{"compound": "VRu₂Zn", "space_group": "P4/mmm, #123", "system": "P = 8 GPa", "method": "PBEsol", "volume per atom [Å3/atom]": 12.7}
{"compound": "LiSrCuCl5F", "space_group": "P1", "method": "HSE06", "volume per atom [Å3/atom]": 21.8}
{"compound": "Ca₃GaO", "space_group": "Pm3̄m, #221", "system": "under biaxial strain of -0.8% in the (001) plane", "method": "HSEsol", "remark": "doubtful: the k-mesh, or the interpolation on it, may be too coarse", "volume per atom [Å3/atom]": 21.1}
{"compound": "MnP-type nickel monosilicide", "space_group": "Pnma, #62", "measured": "volume 12.09 Å³/atom (diffraction)", "method": "BEEF-vdW", "volume per atom [Å3/atom]": 12.3}
{"compound": "ordered Hg₀.₄Zn₀.₆S₀.₄Te₀.₆", "space_group": "R3m, #160", "method": "PBEsol", "volume per atom [Å3/atom]": 26.8}
{"compound": "Pb₆CdSe₇", "space_group": "I4/mmm, #139", "method": "PBEsol", "volume per atom [Å3/atom]": 27.6}
{"compound": "Hf₂IrPtCu₂Al₂", "space_group": "P4̄m2, #115", "method": "r2SCAN", "volume per atom [Å3/atom]": 15.4}
{"compound": "ZrZn5", "space_group": "P2/m", "method": "PBEsol", "volume per atom [Å3/atom]": 15.3}
{"compound": "Sc₃Pt₂Zn", "space_group": "P4/mmm, #123", "method": "LDA", "volume per atom [Å3/atom]": 17.0}
{"compound": "BaAuO₂", "space_group": "C2/m, #12", "method": "r2SCAN", "volume per atom [Å3/atom]": 18.1}
{"compound": "TiMo₂SiC₄", "space_group": "P3m1, #156", "method": "optB86b-vdW", "volume per atom [Å3/atom]": 12.1}
{"compound": "Co₃Al₂Ge₂", "space_group": "Immm, #71", "system": "under biaxial strain of -1% in the (100) plane", "method": "r2SCAN", "volume per atom [Å3/atom]": 12.5}